First-principles data

| Crystal | Space group | System | Method | Remark | Result | experiment |
|---|---|---|---|---|---|---|
| rhombohedral Hf2Ta2N3 | R-3m | non-spin-polarized | r²SCAN | - | ΔH_f -1.45 eV/atom | - |
| Rb2CrW2O8 | C2/m | - | r²SCAN | - | net magnetic moment μ 0.00 Bohr magnetons per atom | - |
| monoclinic K2Tl3Mo2I11 | C2/m | - | r²SCAN+U | - | volumetric mass density 4.56 g/cc; decomposition energy (negative if stable) 61 meV/atom | - |
| monoclinic LiCrGe2O6 | C2/c | - | r²SCAN | the magnetic order is undecided | net magnetic moment μ 0.30 Bohr magnetons per atom | - |
| monoclinic KBiGeS4 | P21/c | - | r²SCAN+rVV10 | - | energy liberated on incorporation of O2 4.45 eV per molecule; relative mass taken up as O2 in the first step 14.3 % | - |
| Cs2AgAlC6 | Amm2 | - | r²SCAN | - | average volume per atom 22.8 A^3/atom | - |
| triclinic LiBeH3 | P-1 | - | r²SCAN | - | ΔH_f -0.28 eV/atom | - |
| hexagonal TlLuSe2 | P63/mmc | - | vdW-DF-cx | - | volumetric mass density 8.25 g/cc; decomposition energy (negative if stable) -69 meV/atom | - |
| LiBrO4 | Cmcm | - | rev-vdW-DF2 | - | average volume per atom 12.7 A^3/atom | - |
| orthorhombic MgCoMnF6 | Cmmm | - | r²SCAN+U | - | calculated VBM–CBM gap 3.34 eV | - |
| monoclinic RbFe(O2)(S2O6) | P2/m | - | HSE | - | calculated VBM–CBM gap 2.42 eV | - |
| tetragonal Zn2SiO4 | I-42d | - | DD-r²SCANH with spin-orbit coupling | - | calculated VBM–CBM gap 6.42 eV | Zn2SiO4 (willemite, R-3): band gap 5.4 eV |
| PdSe2Br6 | C2/m | - | HSEsol | - | ΔH_f -0.21 eV/atom | - |
| tetragonal NiCo2FeSe4 | I-42m | - | r²SCAN | the magnetic order is undecided | largest atom-resolved magnetic moment 3.00 μ_B; net magnetization 0.14 T; absolute DOS spin polarization at E_F 87 %; E(lowest non-FM order) − E(FM) -125.9 meV per magnetic atom | - |
| PdSO4 | C2/c | - | HSE | - | calculated VBM–CBM gap 3.23 eV | - |
| hexagonal AgNiF3 | P63/mmc | - | GGA-PBE | - | ΔH_f -1.28 eV/atom | - |
| NiSnO2(OH)2 | P21 | - | DFT-LDA | - | average volume per atom 8.3 A^3/atom | - |
| ReO3-type ScF3 | - | - | GGA-PBE | - | ΔH_f -3.97 eV/atom | formation enthalpy -1629.2 kJ/mol (298 K) |
| rhombohedral MnSe2O7 | R-3 | - | r²SCAN+U | - | calculated minimum vertical gap between the valence and conduction bands 1.81 eV | - |
| rhombohedral BiF3 | R-3 | - | DD-r²SCANH with spin-orbit coupling | - | calculated VBM–CBM gap 8.30 eV | - |
| orthorhombic ReNiB | Pnma | - | r²SCAN | - | calculated VBM–CBM gap 0.00 eV | - |
| tetragonal CaVO3 | P4mm | - | r²SCAN+U+rVV10 | - | ΔH_f -2.89 eV/atom | - |
| rhombohedral KTlAl2O4 | R3 | - | r²SCAN | - | net magnetic moment μ 0.00 Bohr magnetons per atom | - |
| KMnF4 | P21/c | - | GGA-PBE | - | largest atom-resolved magnetic moment 3.14 μ_B; net magnetization 0.50 T; E(lowest non-FM order) − E(FM) 0.0 meV per magnetic atom | KMnF4 (phase not stated): ordered moment 2.83 μB (for Mn, 1.5 K, neutron powder diffraction) |
| half-Heusler HfRhSb | F-43m | - | GGA-PBE | - | ΔH_f -0.92 eV/atom | - |
| hexagonal YPtP | P63/mmc | - | r²SCAN | - | K_0 137 GPa | - |
| TlInS2-III | P63/mmc | - | r²SCAN+rVV10 | - | average volume per atom 23.7 A^3/atom | volume 23.43 Å³/atom (diffraction) |
| tetragonal HgCdS2 | I-42d | - | r²SCAN+rVV10 | - | ΔH_f -0.49 eV/atom | - |
| orthorhombic Li2MnS2 | I212121 | - | r²SCAN | - | largest atom-resolved magnetic moment 4.13 μ_B; net magnetization 0.00 T; E(lowest non-FM order) − E(FM) -122.9 meV per magnetic atom | - |
| cubic Li3Ge | Fm-3m | - | r²SCAN | - | net magnetic moment μ 0.00 Bohr magnetons per atom | - |
| tetragonal HfNb3Re4C2 | P4mm | - | r²SCAN | - | ΔH_f -0.43 eV/atom | - |
| Tl2SnF6 | Fm-3m | - | r²SCAN+rVV10 | - | average volume per atom 17.3 A^3/atom | - |